First-principles data

SrRu2Si in #11 / r2SCAN / cell volume per atom 20 Å3/atom
Cu2Co3O4 in #7 / r2SCAN+U / cell volume per atom 12 Å3/atom
Zn3WO5 in #190 / r2SCAN / cell volume per atom 13 Å3/atom
SrV2O4Se2 in #1 / r2SCAN / cell volume per atom 17 Å3/atom
VCr2P3 in #193 / r2SCAN / cell volume per atom 15 Å3/atom
Mg3SiPN5 in #186 / r2SCAN+rVV10 / cell volume per atom 13 Å3/atom
Si3BP5 in Cm / r2SCAN+rVV10 / cell volume per atom 19 Å3/atom
Ba3ScRhBi4 in #24 / r2SCAN / cell volume per atom 37 Å3/atom
BaYAuSe3 in #12 / r2SCAN+rVV10 / cell volume per atom 30 Å3/atom
La2Fe3Sn5 in #121 / r2SCAN / cell volume per atom 23 Å3/atom
NaY2RuO6 in #14 / r2SCAN / cell volume per atom 12 Å3/atom
MgMoO3 in #9 / r2SCAN+U / cell volume per atom 11 Å3/atom
BaZn2S3 in #47 / r2SCAN / cell volume per atom 22 Å3/atom
MnCo2CuInSi in #99 / r2SCAN / cell volume per atom 13 Å3/atom
LiHo3S4 in #221 / r2SCAN / cell volume per atom 20 Å3/atom
Sn2VO3(BO3) in #7 / r2SCAN+rVV10 / cell volume per atom 12 Å3/atom
Na9ZnMn2O3F9 in #160 / r2SCAN+U / cell volume per atom 12 Å3/atom
ScTiOsAu in #129 / PBEsol / cell volume per atom 17 Å3/atom
Pd2O(SO4) in I41/a / r2SCAN+rVV10 / cell volume per atom 12 Å3/atom
AgAlO2 in #119 / r2SCAN / cell volume per atom 14 Å3/atom; vs experiment: AgAlO2 (P63/mmc): volume 11.09 Å³/atom (diffraction)
V2FeIr in #225 / r2SCAN / cell volume per atom 13 Å3/atom
Ti2VTeSe4 in #2 / r2SCAN+rVV10 / cell volume per atom 22 Å3/atom
Ba4ZrN4 in #2 / r2SCAN / cell volume per atom 23 Å3/atom
NiSnSb2S6 in #58 / r2SCAN+rVV10 / cell volume per atom 21 Å3/atom